Computed values

| compound | symmetry | system | method | remark | result | measured |
|---|---|---|---|---|---|---|
| BaAuGa₃ | I4mm, no. 107 | - | PBEsol | - | atomic volume 22.0 Å³ per atom | - |
| KLuTe2 | R-3m | - | WC | - | orientationally averaged effective hole mass (harmonic average) 0.293 m₀ | - |
| SnSi₂Ge₃ | Cm, no. 8 | -2% biaxial strain in the (001) plane | HSE06 | - | calculated min. direct gap 1.132 eV; strain energy per atom 9.427 meV per atom; average in-plane normal stress (+ tensile, − compressive) -3.282 GPa | - |
| Sc3ZnAl2 | P4/mmm | +3% biaxial strain in the (110) plane | MACE-MPA-0 (machine-learned potential) | without LO-TO splitting | highest phonon wavenumber at q = 0 (without LO–TO splitting) 266 cm-1 | - |
| Ba2SrMgS4 | P2/m | - | r2SCAN | - | ΔE_f -2.14 eV/atom | - |
| BeAu₂SiS₄ | I4̄, no. 82 | - | EV93 | - | relative permittivity ε_r (electronic contribution, averaged over directions) 7.633; direction-averaged n(0) 2.763 | - |
| SrBaZnN₂ | I4mm, no. 107 | - | N12-SX | - | calculated electronic band gap 1.61 eV | - |
| ordered InP₀.₈Sb₀.₂ | Cm, no. 8 | - | MACE-MPA-0 (machine-learned potential) | - | ΔE_f -0.19 eV/atom | - |
| Cu₂NiCo | P4/mmm, no. 123 | - | LDA | - | ΔE_f 0.16 eV/atom | - |
| strontium thiogallate (SrGa₂S₄) | I422, no. 97 | - | AM05 | - | calculated electronic band gap 2.67 eV | SrGa2S4 (orthorhombic, Fddd): band gap = 4.4 eV |
| MgTa₂Se₆ | Imm2, no. 44 | - | HSE06 | - | ΔE_f -0.71 eV/atom | - |
| zircon-type yttrium orthovanadate | - | +4.5% shear strain between [001] and [100] | vdW-DF-cx | without LO-TO splitting | highest phonon wavenumber at q = 0 (without LO–TO splitting) 904 cm-1 | unstrained YVO4 (I41/amd): highest zone-centre phonon = 891 cm⁻¹ (powder, FT-Raman) |
| Y₂SbTe | P4/mmm, no. 123 | on the lattice of In2SbTe | WC | - | calculated electronic band gap 0.00 eV | - |
| WRu₃Ge₄ | R3, no. 146 | - | PBEsol | without LO-TO splitting | highest phonon wavenumber at q = 0 (without LO–TO splitting) 296 cm-1 | - |
| PtAuAgZn | P4mm, no. 99 | - | HSE06 | - | compression modulus 138 GPa | - |
| CaCdZnTe₂Se | C2, no. 5 | - | r2SCAN | - | atomic volume 33.1 Å³ per atom | - |